Simulation summary

Within r2SCANh, sodium hexathiohypodiphosphate (Na₄P₂S₆) (C2/m) is found to have a theoretical energy band gap of 4.00 eV. Within PBE, VIr (Pmma) is found to have a volumetric mass density of 14.50 g/cm³, an E_hull (compound itself excluded from the hull) of 56 meV atom⁻¹, a crystal binding energy relative to isolated atoms of 6.83 eV/atom and a DOS at EF of 1.37 per eV per atom. Within PBE, Cd₅Au₂I₁₀Br₂ (C2) is found to have a cell volume per atom of 80.8 Å³/atom. Within spin-polarised G0W0 from HSE06, β-manganese dioxide is found to have a separation between the conduction band edge and the lowest unoccupied d level in G₀W₀ starting from HSE06 of 0.00 eV. Within r2SCAN+D4, CHN₂Se₂ (P2₁/m) is found to have a volumetric mass density of 3.38 g/cm³ and an E_hull (compound itself excluded from the hull) of 435 meV atom⁻¹. Within r²SCAN, NaInTe2 (I-42d) is found to have an E_form of -0.75 eV/atom. Li₃Ni₂In₃O₈ (F222) was studied in r2SCAN+U, where its volumetric mass density equals 6.13 g/cm³ and its E_hull (compound itself excluded from the hull) equals 24 meV atom⁻¹. Within r2SCAN+rVV10, Na₃Ni₅O₁₀Br₂ (Cm) is found to have a theoretical minimum vertical gap between the valence and conduction bands of 0.44 eV. Experimentally, ScOCl (Pmmn) has a formation enthalpy of -957.3 kJ/mol (298 K). ScOCl (R-3m) was studied in r2SCAN+rVV10, where its E_form equals -3.35 eV/atom. Na₂PtO₂ (Immm) was studied in PBE, where its theoretical energy band gap equals 1.44 eV. TlSbP₂Se₆ (R3) was studied in vdW-DF-cx, where its net magnetization equals 0.00 μB/atom. sodium hexafluoroniobate (NaNbF₆) (C2/m) was studied in r2SCAN+U, where its theoretical minimum vertical gap between the valence and conduction bands equals 6.18 eV. LaMgIr₂Si (P4/nmm) was studied in PBE, where its volumetric mass density equals 9.73 g/cm³, its crystal binding energy relative to isolated atoms equals 5.66 eV/atom and its DOS at EF equals 0.64 per eV per atom. Na₂BaSe₂ (P3̄m1) was studied in G0W0 from r2SCAN, where its theoretical difference between the direct and fundamental G0W0 band gaps without excitonic effects equals 0.00 eV. Cu₂UCl₆ (P6̄2m) was studied in r2SCAN+rVV10, where its maximum on-site magnetic moment equals 1.94 μB, its spontaneous magnetization equals 0.00 T and its energy advantage of parallel spin alignment over the best alternative arrangement equals -5 meV per magnetic atom. When Mn(OH)2 (P-3m1) is measured, the volume is 8.20 Å³/atom (300 K, diffraction). Within PBE, Mn(OH)2 (P212121) is found to have a cell volume per atom of 11.4 Å³/atom. Pd₂TlSb (P6̄m2) was studied in LDA, where its E_form equals -0.32 eV/atom. Within r²SCAN, LaInH (P4/mmm) is found to have an E_form of -0.46 eV/atom. Within r²SCAN, vanadium oxydichloride (VOCl₂) (Imm2) is found to have a cell volume per atom of 19.7 Å³/atom. Within DD-r2SCANH with spin-orbit coupling, RbGaS₂ (C2/c) is found to have a theoretical energy band gap of 5.36 eV. Within r2SCAN+rVV10, LuCuP2Se6 (P31c) is found to have a volumetric mass density of 5.23 g/cm³, an E_hull (compound itself excluded from the hull) of -4 meV atom⁻¹ and a crystal binding energy relative to isolated atoms of 3.83 eV/atom. potassium tetrafluoroaluminate (KAlF₄) (P4/mbm) was studied in r²SCAN, where its volumetric mass density equals 3.03 g/cm³ and its E_hull (compound itself excluded from the hull) equals -11 meV atom⁻¹. Within r²SCAN, RbRuO₃ (P6̄m2) (no spin) is found to have an E_form of -1.35 eV/atom. LiBaBr₃ (I4/mcm) was studied in r2SCAN+rVV10, where its theoretical minimum vertical gap between the valence and conduction bands equals 4.16 eV.